Within DFT (r2SCAN), MgZnGe2O6 [R3] is found to have a formation energy of -2.05 eV/atom.
CoPt2NiV4 [Pm] was studied in DFT (PBE), where its mean distance from the V site to its first shell of neighbours equals 2.626 Å.
Within DFT (r2SCAN), Ta3Mo2CrN6 [P3m1] (remark: doubtful: it includes the strain energy of another functional's geometry) is found to have a formation energy of -0.77 eV/atom.
Within DFT-LDA, SnGe [P2/c] is found to have a formation energy of 0.11 eV/atom.
Within DFT (PBE), W7Mo [C2/m] (+1% isotropic strain within the (001) plane) is found to have a longest distance from Mo to its first shell of neighbours of 2.783 Å and a strain normal to the (001) plane of -0.812 %.
Within DFT (r2SCAN), Mo2Ti3N5 [Immm] is found to have a density of states within about 0.2 eV of the Fermi level of 0.386 states/eV per atom.
Within SevenNet-0 (machine-learned potential), CuAlTi2O6 [P4/mmm] is found to have a formation energy of -1.91 eV/atom.
AgInB4C4 [P2/m] was studied in revTPSS, where its density of states within about 0.2 eV of the Fermi level equals 0.129 states/eV per atom.
Mn2PtPd5 [P4/mmm] was studied in DFT (PBEsol), where its volume equals 14.3 Å³/atom.
Within DFT (PBE), CuBeP [P4/nmm] is found to have a density of 4.708 g/cm³, a mean distance to the nearest neighbour of 2.243 Å, a lattice constant a of 3.542 Å, a lattice constant c of 5.822 Å and a mean distance from the Cu site to its 9 nearest neighbours of 2.683 Å.
Ga2SbAs3 [Imm2] was studied in SCAN, where its density of states within about 0.2 eV of the Fermi level equals 0.167 states/eV per atom.
Ba2SrTi3O9 [Pmm2] (-1% uniaxial strain along [100]) was studied in DFT (r2SCAN), where its lattice constant a equals 3.920 Å, its lattice constant b equals 11.90 Å, its lattice constant c equals 4.042 Å, its density equals 5.722 g/cm³, its mean distance to the nearest neighbour equals 2.084 Å and its shortest distance from Ba to its first shell of neighbours equals 2.776 Å.
VCoSi [F-43m] was studied in HSEsol, where its computed smallest direct gap equals 1.956 eV.
Within PBE+D3(BJ), Ag2Hg [P6/mmm] (keeping the Ag2Bi lattice) is found to have a density of states within about 0.2 eV of the Fermi level of 0.382 states/eV per atom.
Rb3K2Fe3O6 [I-42d] was studied in PBE+U, where its lattice constant a equals 8.791 Å and its lattice constant c equals 14.48 Å.
Within DFT (PBE), Si3C2Ge [Pm] is found to have a computed band gap of 0.00 eV.
Within DFT (PBEsol), SnSiO4 [F-43m] is found to have a formation energy of -2.04 eV/atom.
Ge3Si [P2/m] was studied in DFT (PBE) (remark: without LO-TO splitting), where its highest zone-center phonon frequency equals 438 cm-1.
Within PET-OMAD-S (machine-learned potential), NbV4Si3 [I4/mcm] is found to have a formation energy of -0.57 eV/atom.
MgCdPI [P3m1] was studied in DFT-LDA, where its elastic constant C33 equals 36.23 GPa and its elastic constant C44 equals 1.88 GPa.
Within PET-MAD-S 1.6 (machine-learned potential), Mg2Cd4S3Se3 [P3m1] (remark: without LO-TO splitting) is found to have a highest zone-center phonon frequency of 371 cm-1.
PdCo3 [P-6m2] was studied in DFT (PBE) (remark: without LO-TO splitting), where its highest zone-center phonon frequency equals 276 cm-1.
Pt3PdGe2Si2 [Pm] (+0.8% uniaxial strain along [100]) was studied in DFT (r2SCAN), where its density of states within about 0.2 eV of the Fermi level equals 0.237 states/eV per atom, its energy relative to the unstrained cell equals 0.462 meV/atom and its uniaxial stress, positive in tension equals 1.300 GPa.
Within GFN1-xTB (tight binding), MgPb4Se3Te2 [Cm] is found to have a lowest optical phonon at the zone centre (negative if imaginary) of -68.68 cm⁻¹.
Within DFT (r2SCAN), AlBP2 [R3m] is found to have a shear modulus (Hill average) of 78.49 GPa, a Young's modulus (Hill average) of 190.3 GPa, an elastic constant C11 of 206.3 GPa, an elastic constant C12 of 48.45 GPa and an elastic constant C13 of 50.48 GPa.
Within PBE+U, zinc-blende CdSe [F-43m] is found to have a volume of 29.8 Å³/atom. Measurements on CdSe (P63mc) find a volume of 28.05 Å³/atom (diffraction).
Within DFT (PBEsol), Li3P [P6/mmm] is found to have a hole mass (harmonic mean over directions) of 0.663 m_e.
Within hybrid DFT (HSE06), Li4ZrTiSi2O10 [P4mm] (+1.2% isotropic strain within the (001) plane) is found to have a computed band gap of 5.05 eV.
Within hybrid DFT (HSE06), zinc-blende GaN [F-43m] is found to have a computed smallest direct gap of 2.600 eV. When it is measured, the band gap is 3.27 eV (zinc-blende, approximate value).
TiSn2S4Se2 [P3m1] was studied in HSEsol, where its computed smallest direct gap equals 0.972 eV.
Ga5P3As2 [R3m] was studied in PET-OMat-S (machine-learned potential) (remark: without LO-TO splitting), where its highest zone-center phonon frequency equals 363 cm-1.
LiHg3 [P6_3/mmc] (+3.6% (0001) biaxial strain, out-of-plane dimension fixed) was studied in WC, where its computed band gap equals 0.00 eV. In experiments on unstrained LiHg3 (DO_19, P63/mmc), the band gap is 0 eV (a metal, no gap).